Simulation summary

Gd4GaSbS9 (No. 41) by HSEsol -> enthalpy of formation -1.8 eV per atom
HgCr2Se4 (No. 227) by vdW-DF3-opt2 -> total magnetic moment per atom 0.9 μB/atom [experimental value: net moment = 0.857 μB/atom (give or take 0.1, at 2 K, by magnetometry, on a single crystal)]
B2 ScIr (No. 221) by BEEF-vdW, with its ensemble's spread -> enthalpy of formation -1.0 eV per atom [experimental value: formation enthalpy = -180 kJ/mol (give or take 0.031, by direct synthesis calorimetry)]
beta-PbO2 (No. 136) by HSE06 -> cell parameter a 4.971 Å, cell parameter along the c axis 3.346 Å [experimental value: a = 4.946, c = 3.379 Å (rutile)]
defect chalcopyrite CdGa2S4 (No. 82) by vdW-DF3-opt2 -> V/N 22 Å³/atom [experimental value: volume = 22.37 Å³/atom (diffraction)]
α-Na3AlF6 by PBE (remark: of the electrons alone, at long wavelengths) -> optical index n 1.37, Δn 0.00159 [experimental value: refractive index = 1.33 (visible spectrum), size of the birefringence = 0.001 (cryolite, monoclinic, at 589 nm, maximum birefringence)]
NaSb (P21/c) by revPBE+D3 -> cell parameter a 6.465 Å, b-axis lattice constant 6.256 Å, cell parameter along the c axis 11.949 Å, lattice parameter β 115.30 degrees [experimental value: a = 6.8, b = 6.34, c = 12.48 Å (experimental cell quoted from Crystal Structures 1, on the paper's own axes)]
face-centered cubic Ir by revPBE -> total magnetic moment per atom 0.0 μB/atom
CdCl2-type NiCl2 (R-3m) by revPBE+D3 (remark: D3 may have made this false) -> Ni spin magnetic moment m_s 1.48 μ_B [experimental value: ordered moment = 2.11 μB (CdCl2 type, for Ni)]
ErPt3 (No. 221) by PBE -> V/N 17 Å³/atom [experimental value: volume = 16.63 Å³/atom (diffraction)]
antimonselite (Sb2Se3) by BEEF-vdW -> compressional wave velocity v_p 2.12 km s⁻¹, shear wave velocity 1.12 km s⁻¹, Debye temperature θ_D 104 K [experimental value: Debye temperature = 240 K (80 K)]
B2 TiCo (Pm-3m) by vdW-DF3-opt2 -> B_0 174 GPa [experimental value: bulk modulus = 154 GPa]
defect stannite HgIn2Te4 by B3LYP -> computed E_gap 1.3 eV [experimental value: band gap = 0.9 eV (defect stannite, single crystal, 300 K, direct, E perpendicular to c, electroreflectance)]
Ba3Er2P4S16 (Pbcn), on the r2SCAN structure by G0W0 from r2SCAN (remark: 4f levels left out) -> computed smallest valence-to-conduction band separation at the same k-point 4.17 eV
La3LuSe6 (No. 58) by HSEsol -> computed E_gap 0.9 eV [experimental value: band gap = 1.26 eV (powder, diffuse reflectance)]
Lu5Si3 (No. 193) by BEEF-vdW -> cell parameter a 8.219 Å, cell parameter along the c axis 6.148 Å [experimental value: a = 8.21, c = 6.14 Å (Mn5Si3 type)]
1T-VSe2 by HSEsol -> V spin magnetic moment m_s 1.27 μ_B
chalcopyrite CuGaSe2 (No. 122) by HSEsol -> B_0 73 GPa [experimental value: bulk modulus = 71 GPa (chalcopyrite)]
BaV2O6·H2O (No. 19) by PBE+U -> B_0 22 GPa
BaNd2Ti3O10 (P21/m), on the r2SCAN+rVV10 structure by r2SCAN (remark: it relaxed far from the starting structure; of the electrons alone, at long wavelengths) -> optical index n 2.22, Δn 0.0847
Eu2W3O12 (C2/c), on the r2SCAN structure by r2SCAN with independent particles and HSE06's gap, at long wavelengths -> optical index n 1.98, Δn 0.0632
chalcopyrite ZnSnAs2 by OFR2 -> B_0 62 GPa
cubic CsPbCl3 (No. 221), on the r2SCAN+rVV10 structure by an optimally tuned hybrid with spin-orbit coupling -> computed E_gap 2.4 eV
rhombohedral Bi (R-3m) by r2SCAN+rVV10, Reuss's bound, as under hydrostatic pressure -> B_0 32 GPa [experimental value: bulk modulus = 31.3 GPa (cast)]